CsCdSbCl<sub>6</sub> (space group P312, no. 149) by HSE -> calculated band gap E<sub>g</sub> 4.36 eV
InGaAl4N6 (space group Cm, No. 8) by HSEsol+SOC -> calculated band gap E<sub>g</sub> 3.58 eV
MgHg<sub>2</sub>SeTe<sub>2</sub> (space group P3m1, no. 156), lattice fixed to that of CdHg<sub>2</sub>SeTe<sub>2</sub> by HSE -> calculated band gap E<sub>g</sub> 0.28 eV
InGa<sub>4</sub>AlNAs<sub>5</sub> (space group Cm, no. 8) by LC-ωPBE+SOC -> calculated band gap E<sub>g</sub> 4.14 eV
ordered MgS<sub>0.5</sub>Se<sub>0.5</sub> (space group I4<sub>1</sub>/amd, no. 141), P = 2 GPa by PBEsol+D3(BJ) -> calculated band gap E<sub>g</sub> 2.25 eV
Sn3Ge2Si3 (space group Cm) by HSE -> calculated band gap E<sub>g</sub> 0.54 eV
LaInF<sub>6</sub> (space group Fm-3m, no. 225), biaxial ε<sub>∥</sub> = -1%, (001) plane by HSE -> calculated band gap E<sub>g</sub> 8.17 eV
β-Si<sub>3</sub>N<sub>4</sub> (space group P6<sub>3</sub>/m, no. 176), sheared by +3.38% between the [0001] and [1-100] axes by HSE -> calculated band gap E<sub>g</sub> 5.79 eV [measured: unstrained Si3N4 (amorphous): band gap 5.0 eV (approximate value)]
Nb<sub>3</sub>V<sub>3</sub>C<sub>5</sub>N (space group P4/mmm, no. 123) by PBEsol+DMFT -> calculated band gap E<sub>g</sub> 0.00 eV
Mo<sub>3</sub>Rh<sub>2</sub>Pt (space group P3m1, no. 156) by GGA-PBEsol -> calculated band gap E<sub>g</sub> 0.00 eV
ordered Mg<sub>0.125</sub>Cd<sub>0.875</sub>S<sub>0.125</sub>Se<sub>0.875</sub> (space group P3m1, no. 156), biaxial ε<sub>∥</sub> = -1.5%, (0001) plane by mBEEF -> calculated band gap E<sub>g</sub> 1.41 eV
Zn2Cd4Te5Se (space group Cm) by HLE17 -> calculated band gap E<sub>g</sub> 1.36 eV
NaTlS<sub>2</sub> (space group P-6m2, no. 187) by SCAN -> calculated band gap E<sub>g</sub> 1.23 eV
V2MoPd (space group P4/nmm), on the lattice of V2MoAu by HSE12 -> calculated band gap E<sub>g</sub> 0.00 eV
LiF (space group Fm-3m), -1.6% biaxial strain in the (110) plane by v2-sregTM -> calculated band gap E<sub>g</sub> 9.54 eV [measured: unstrained LiF (Fm-3m): band gap 14.0 eV]
luzonite Cu<sub>3</sub>AsS<sub>4</sub> by SCAN+rVV10 -> calculated band gap E<sub>g</sub> 0.00 eV [measured: band gap 1.2 eV]
RhSn<sub>2</sub> (space group Fm-3m, no. 225), biaxial ε<sub>∥</sub> = +2%, (001) plane by HISS -> calculated band gap E<sub>g</sub> 0.00 eV [measured: unstrained RhSn2 (C16, I4/mcm): band gap 0 eV (a metal, no gap)]
YBiO2S (space group P3m1) by RS-DDH -> calculated band gap E<sub>g</sub> 3.36 eV
CuAgCdSnSSe<sub>3</sub> (space group P1, no. 1) by r²SCAN+D3(BJ) (remark: doubtful: the gap is so narrow that the bands may be crossed or inverted) -> calculated band gap E<sub>g</sub> 0.06 eV
ordered Sn<sub>0.25</sub>Ge<sub>1.75</sub>C (space group P3m1, no. 156), uniaxial [11-20] strain of +1% by PBEsol+SOC -> calculated band gap E<sub>g</sub> 0.00 eV
SnI<sub>2</sub> (space group P3m1, no. 156) by DD-RSH-CAM -> calculated band gap E<sub>g</sub> 2.62 eV [measured: SnI2 (C2/m): band gap 2.4 eV]
AlN (space group Fm-3m), -3% biaxial strain in the (110) plane, other dimensions held by PBEsol+D3 -> calculated band gap E<sub>g</sub> 4.14 eV [measured: unstrained AlN (wurtzite, P63mc): band gap 6.2 eV (298 K)]
Ba<sub>2</sub>LuWO<sub>6</sub> (space group C2/m, no. 12) by GGA-PBEsol -> calculated band gap E<sub>g</sub> 0.00 eV
IrRhZnAl (space group F-43m, no. 216) by HSE -> calculated band gap E<sub>g</sub> 0.00 eV